1. zircon-type gadolinium vanadate: HSE06 computed least direct gap 4.52 eV
2. Li5Zr3Se8 [R-3m]: r²SCAN+rVV10 shear modulus 32.5 GPa, Young's modulus 80 GPa
3. Sc₆MnSb₂ [P-62m]: r²SCAN bulk modulus 68 GPa
4. Fe₅Ni₂ [I4/mmm]: r²SCAN energy of formation -0.04 eV per atom
5. MnAl₃ [I4/mmm], non-spin-polarized: r²SCAN density 4.16 g/cm³, cohesive energy 3.52 eV/atom, states at Fermi level 1.255 per eV per atom [expt.: MnAl3 (phase not stated): density = 3.896 g/cm³ (X-ray)]
6. NaBO2 [R-3c]: r²SCAN volume 10.7 Å³ per atom [expt.: volume = 11.08 Å³/atom (diffraction)]
7. Ag2CdSnSe3S [Cm]: G0W0 with spin-orbit coupling computed band gap 0.70 eV
8. Sr2ZnTeO6 [I4/m]: AFQMC on cohesion (with the RPA's size correction) cohesive energy by AFQMC 4.63 eV per atom, share of the cohesive energy that comes from correlation 44.3 %
9. BaCa₂Cl₆ [P-31m]: AFQMC on cohesion (with the RPA's size correction) cohesive energy by AFQMC 4.323 eV per atom, share of the cohesive energy that comes from correlation 20 %
10. Tm₅TaN₆ [C2/m]: r²SCAN shear modulus 162 GPa, Young's modulus 387 GPa
11. DyNiSn [Pnma]: r²SCAN density 9.38 g/cm³, energy above competing phases -43 meV/atom, states at Fermi level 0.53 per eV per atom
12. dithallium tritelluride (Tl₂Te₃) [C2/c]: r²SCAN bulk modulus 22 GPa
13. Bi₂FeO₆ [P321]: r²SCAN+U largest atomic moment 3.96 μB, magnetisation 0.45 T, size of the spin polarisation at Fermi level 11 %, lead of parallel spins over the best other order 6 meV per magnetic atom
14. Cs₂V₄O₉ [I-42d]: r²SCAN+DMFT at 600 K, paramagnetic largest instantaneous local moment along one axis by DMFT 1.58 μB, paramagnet's largest lasting local moment along one axis by DMFT 0.98 μB
15. lead(IV) sulfide (PbS₂) [P-3m1]: r²SCAN+rVV10 net moment 0.00 μB per atom
16. Sm4AlSe2 [Cmcm], (130) surface: r²SCAN+rVV10 work function 3.23 eV
17. FeCo₇ [Im-3m]: r²SCAN shear modulus 108 GPa, Young's modulus 275 GPa
18. Li₃FeIn₂O₆ [C2/m]: r²SCAN+U bulk modulus 111 GPa
19. GeSiO₄ [I-4]: r²SCAN shear modulus 25 GPa, Young's modulus 58 GPa
20. MgBeSi₂P₄ [I-4]: LAK computed band gap 2.00 eV
21. NdSb [Fm-3m]: r²SCAN+rVV10 volume 32.3 Å³ per atom [expt.: volume = 31.54 Å³/atom (diffraction)]
22. YHfNi [Cmcm]: r²SCAN largest atomic moment 0.23 μB, magnetisation 0.00 T, size of the spin polarisation at Fermi level 0.00 %, lead of parallel spins over the best other order -4 meV per magnetic atom
23. Fe₄Pt [I4/m]: r²SCAN+DMFT at 600 K with a fixed double counting magnetic ions' share of the states at the poorer edge of the gap by DMFT, taken as 0 if there is no gap or a wide band sets it 0.00 %, mean lasting moment of the Fe atoms by DMFT 2.14 μB
24. AlGeTe3 [R-3]: r²SCAN+rVV10 density 5.43 g/cm³, energy above competing phases -6 meV/atom, cohesive energy 3.36 eV/atom
25. Cd₂GeSiAs₄ [I-4]: the RPA on the bulk modulus (on r²SCAN's orbitals) bulk modulus by the RPA 66.3 GPa
26. ThSe2Br2 [P-1]: HSE06 computed least direct gap 2.82 eV
27. Ti₂V₄O₉ [P-3c1]: r²SCAN+U volume 10.3 Å³ per atom
28. Sr₂Bi(112) surface [I4/mmm]: r²SCAN+rVV10 work function 2.87 eV
29. MgZr₂O₅ [Cmcm]: r²SCAN density 4.42 g/cm³, energy above competing phases 54 meV/atom, cohesive energy 6.91 eV/atom
30. Gd3MoO7 [P212121]: r²SCAN+U shear modulus 69 GPa, Young's modulus 175 GPa
31. Sc₅Ti₃N₈ [R-3m]: r²SCAN net moment 0.00 μB per atom
32. Cs₂KSbF₆ [Fm-3m]: HSE06 computed least direct gap 5.50 eV